* Ta2O5 (Pbam): HSE06@PBE calculated smallest direct gap 4.758 eV; vs measured: Ta2O5 (Amm2): band gap = 4.0 eV (powder, diffuse reflectance)
* ordered Ge$_{0.3}$Si$_{0.7}$ (R3m), constrained to the Sn$_3$Si$_7$ lattice: HSE06 calculated smallest direct gap 1.198 eV